First-principles data

double perovskite LiSr₂ReO₆ in No. 225 | HSE06@PBE | computed E_g: 3.4 eV
moissanite-6H (silicon carbide) | PW91 | computed E_g: 2.0 eV [expt.: band gap 3.03 eV (6H)]
stishovite (silica) in No. 136, under uniaxial strain of -3.6% in the [110] direction | HSE06@PBE | computed E_g: 7.8 eV [expt.: unstrained SiO2 (P42/mnm): optical gap 8.75 eV (single crystal, 290 K, optical absorption threshold)]
ZrTiSi4 in Amm2, +1% biaxial strain in the (001) plane | PW91 | computed E_g: 0.0 eV
ScMn₅Sn₂C₂ in No. 139 | r2SCAN meta-GGA | computed E_g: 0.0 eV
PtSSe in No. 12, (010) plane strained biaxially by +3% | DFT-LDA (remark: doubtful: the result may owe much to the strain of another method's geometry) | computed E_g: 0.0 eV
Chevrel-phase BaMo₆S₈, (0001) plane strained biaxially by -0.5% | DFT (PBEsol) | computed E_g: 0.0 eV
CsKHfF₆ in No. 156, (0001) plane strained biaxially by +2.4% | HSE06@PBE | computed E_g: 9.3 eV
ZrSi₅N₈ in No. 6, (100) plane strained biaxially by -0.8% | HSE06@PBE | computed E_g: 4.0 eV
Zr₃AlN in No. 63, (001) plane strained biaxially by -1% | DFT (PBE) | computed E_g: 0.0 eV
Ga3PAs2 in P63mc, +1.6% biaxial strain in the (10-10) plane, other dimensions held | HSE06@PBE | computed E_g: 1.3 eV
iron(II) oxide in No. 119 | revPBE | computed E_g: 0.0 eV
ordered Rb₀.₅Li₀.₅F in No. 15, +2.4% [100] uniaxial strain, lateral dimensions fixed | r2SCAN meta-GGA | computed E_g: 7.2 eV
LiTl₂InF₆ in No. 225, under uniaxial strain of -1% in the [001] direction | vdW-DF2 | computed E_g: 3.9 eV
rutile TiO2 in P42/mnm | LDA+U | computed E_g: 2.1 eV [expt.: band gap 3.0 eV (rutile, direct)]
GeSi₂N₄ in No. 6, under biaxial strain of +2.4% in the (100) plane, other dimensions fixed | PBE0@PBE | computed E_g: 5.2 eV